Calculated properties

We ran rSCAN on Fe2Co3Pt3 (P-4m2) (+1.6% biaxial strain in the (001) plane) and found that its net magnetic moment μ is 1.6 μB per atom.
We ran GGA-PBE on WMo3Se4Te4 (Imm2) (+2.25% biaxial strain in the (010) plane, other dimensions held) and found that its calculated E_gap is 0.6 eV.
When Sc3C2I (P-3m1) is calculated with PW91, the calculated minimum direct band gap is 0.654 eV.
When monoclinic Tl₂CO₃ (C2/m) ((010) in-plane biaxial strain of +3%) is calculated with r²SCAN, the a-axis lattice constant is 11.36 Å, the b lattice parameter is 5.408 Å, the lattice constant c is 7.127 Å, the ρ_calc is 7.227 g/cc, the ⟨dNN⟩ is 1.778 Å and the smallest first-neighbour distance of carbon is 1.294 Å. When unstrained Tl2CO3 (monoclinic, C2/m) is measured, the density is 7.11 g/cm³ (298 K).
When rhombohedral LiBiO₃ (R3̄c) is calculated with GGA-PBEsol, the ρ_calc is 7.309 g/cc, the ⟨dNN⟩ is 1.951 Å, the a-axis lattice constant is 5.404 Å, the lattice constant c is 14.22 Å and the mean Bi-site bond distance (CN = 6) is 2.113 Å.
We ran vdW-DF-C09 on rhombohedral TiBiFe₂O₆ (R3) and found that its net magnetic moment μ is 0.0 μB per atom.
We ran GGA-PBE on In2GaBi3 (P3m1) and found that its mean atomic volume is 38 Å^3/atom.
We ran SevenNet-0+D3(BJ) (machine-learned potential) on tetragonal HfZrO₄ (I4̄m2) and found that its incompressibility is 177 GPa.
When Sr2ScNbO6 (Amm2) (+1.5% biaxial strain in the (010) plane) is calculated with GGA-PBEsol, the longest O–X distance (X = first-shell neighbor) is 2.176 Å and the ε⊥ (normal to the (010) plane) is -0.947 %.
We ran GGA-PBEsol on trigonal MgZnSe₂ (P3m1) ((0001) in-plane biaxial strain of -0.8%) and found that its lowest zone-center optical phonon frequency (negative if imaginary) is 49.65 1/cm and its mean clamped-ion dielectric constant is 5.971.
We ran GGA-PBE on ErCoAuB2 (I-4m2) and found that its density of states within about 0.2 eV of the Fermi energy is 3.277 states/eV per atom, its DOS spin polarization near EF is -82.55 % and its maximum local spin moment is 2.579 μB.
We ran PBEsol+D3(BJ) on rock-salt CsBr (Fm3̄m) (-4.5% (001) biaxial strain, out-of-plane dimension fixed) and found that its calculated E_gap is 4.7 eV. Experimentally, unstrained CsBr (Pm-3m) has a band gap of 7.3 eV.
When LaTiSbO6 (P312) is calculated with HSE, the calculated minimum direct band gap is 4.607 eV.
When cubic SnP (Fm3̄m) (at the lattice parameters of SnAs) is calculated with LDA, the c44 is 35.81 GPa.
We ran vdW-DF-cx on orthorhombic WMoN₂ (Pmm2) and found that its enthalpy of formation is -0.6 eV per atom.
When calcite-type ScBO₃ (R3̄c) is calculated with GGA-PBEsol (remark: doubtful: it includes the strain energy of another functional's geometry), the enthalpy of formation is -3.1 eV per atom.